First-principles data

compound	symmetry	case	experiment	method	ionization energy [eV]
Ge4Si3C	P3m1	(11-20) face, 9.4 Å slab	-	r2SCAN	4.72
aluminum antimonide (AlSb)	F-43m	(110) face, 8.8 Å slab	ionisation energy 5.22 eV ((110) face)	r2SCAN	5.12